Computed values

According to vdW-DF2, kyawthuite (BiSbO4) (C2/c) (remark: without LO-TO splitting) has a highest optical phonon frequency at Γ of 656 1/cm. When it is measured, the highest zone-centre phonon is 783 cm⁻¹ (powder, Raman).
At the PBE0 level, 1T-platinum disulfide (P-3m1, trigonal) (remark: it relaxed far from the starting structure; without LO-TO splitting) shows a highest optical phonon frequency at Γ of 348 1/cm. Experiment gives PtS2 (P-3m1) a highest zone-centre phonon of 343 cm⁻¹ (film, Raman).
At the revPBE level, scheelite-type BaMoO4 (I41/a) (remark: without LO-TO splitting) shows a highest optical phonon frequency at Γ of 867 1/cm. When it is measured, the highest zone-centre phonon is 892 cm⁻¹ (spontaneous Raman).
According to revPBE, LaVO4 (P21/c) (remark: without LO-TO splitting) has a highest optical phonon frequency at Γ of 852 1/cm. Experimentally, it has a highest zone-centre phonon of 882 cm⁻¹ (single crystal, polarized Raman).
At the vdW-DF3-opt2 level, aluminum nitride (F-43m, cubic) (remark: without LO-TO splitting) shows a highest optical phonon frequency at Γ of 650 1/cm. Experiment gives AlN (F-43m) a highest zone-centre phonon of 646 cm⁻¹ (film, infrared spectroscopic ellipsometry).
At the HSEsol level, hcp zinc (remark: without LO-TO splitting) shows a highest optical phonon frequency at Γ of 138 1/cm. In experiments on it, the highest zone-centre phonon is 4.57 THz (hcp, 80 K, Γ3+ mode).
At the LAK level, B1 sodium bromide (remark: without LO-TO splitting) shows a highest optical phonon frequency at Γ of 144 1/cm. When NaBr (Fm-3m) is measured, the highest zone-centre phonon is 135 cm⁻¹ (film, far-infrared transmission).
According to DFT (PBEsol), AlTi4N3 (P63/mmc) (remark: without LO-TO splitting) has a highest optical phonon frequency at Γ of 621 1/cm. When it is measured, the highest zone-centre phonon is 592 cm⁻¹ (300 K, Raman scattering).
At the rev-vdW-DF2 level, cubic boron phosphide (remark: without LO-TO splitting) shows a highest optical phonon frequency at Γ of 801 1/cm. Experimentally, it has a highest zone-centre phonon of 794 cm⁻¹ (zinc blende, 300 K, Raman scattering).
At the LAK level, β-triniobium octabromide (remark: without LO-TO splitting) shows a highest optical phonon frequency at Γ of 295 1/cm. As measured, Nb3Br8 (R-3m) has a highest zone-centre phonon of 310 cm⁻¹ (300 K, polarized Raman scattering).
At the PET-MAD, harmonic, on a structure that the potential relaxed and DFT didn't level, tetragonal silver gallium sulfide (remark: without LO-TO splitting) shows a highest optical phonon frequency at Γ of 345 1/cm. Experiment gives AgGaS2 (I-42d) a highest zone-centre phonon of 368.3 cm⁻¹ (E(TO) mode).
According to PBE+D3, zinc-blende GaSb (F-43m) (remark: without LO-TO splitting) has a highest optical phonon frequency at Γ of 221 1/cm. As measured, it has a highest zone-centre phonon of 226 cm⁻¹ (by Raman scattering, on a bulk sample).
At the vdW-DF-cx level, rutile manganese(II) fluoride (remark: without LO-TO splitting) shows a highest optical phonon frequency at Γ of 451 1/cm. In the lab, it shows a highest zone-centre phonon of 480.5 cm⁻¹ (rutile, antiferromagnetic, 5 K, Raman scattering).
According to RPBE, rock-salt RbF (Fm-3m) (remark: without LO-TO splitting) has a highest optical phonon frequency at Γ of 108 1/cm. As measured, it has a highest zone-centre phonon of 156 cm⁻¹ (far-infrared reflection).
At the PET-MAD, harmonic, on a structure that the potential relaxed and DFT didn't level, magnesium silicide (Fm-3m, cubic) (remark: without LO-TO splitting) shows a highest optical phonon frequency at Γ of 283 1/cm. Experimentally, Mg2Si (Fm-3m) has a highest zone-centre phonon of 266.9 cm⁻¹ (300 K, infrared-active TO mode).
At the revTPSS level, beryllium (P6_3/mmc, hexagonal) (remark: without LO-TO splitting) shows a highest optical phonon frequency at Γ of 712 1/cm.
At the HSE06+D3 level, sulvanite Cu3VS4 (P-43m, cubic) (remark: without LO-TO splitting) shows a highest optical phonon frequency at Γ of 467 1/cm.
At the revPBE+D3 level, scheelite YLF (remark: without LO-TO splitting) shows a highest optical phonon frequency at Γ of 452 1/cm. Experiment gives LiYF4 (I41/a) a highest zone-centre phonon of 447 cm⁻¹ (Raman).
According to PET-MAD, harmonic, on a structure that the potential relaxed and DFT didn't, Ti2InC MAX phase (remark: without LO-TO splitting) has a highest optical phonon frequency at Γ of 616 1/cm.
At the optB88-vdW level, EuF2 (Fm-3m) (remark: without LO-TO splitting) shows a highest optical phonon frequency at Γ of 281 1/cm.
According to B3LYP, orthorhombic aluminum tungstate (remark: without LO-TO splitting) has a highest optical phonon frequency at Γ of 1057 1/cm.
According to HSE06+D3, calcite-type iron borate (remark: D3 may have made this false; without LO-TO splitting) has a highest optical phonon frequency at Γ of 1258 1/cm.
At the SCAN level, scheelite-type strontium molybdate (remark: without LO-TO splitting) shows a highest optical phonon frequency at Γ of 904 1/cm. When SrMoO4 (I41/a) is measured, the highest zone-centre phonon is 887 cm⁻¹ (powder, Raman).
At the r²SCAN, harmonic level, gurimite (barium orthovanadate) (remark: without LO-TO splitting) shows a highest optical phonon frequency at Γ of 872 1/cm.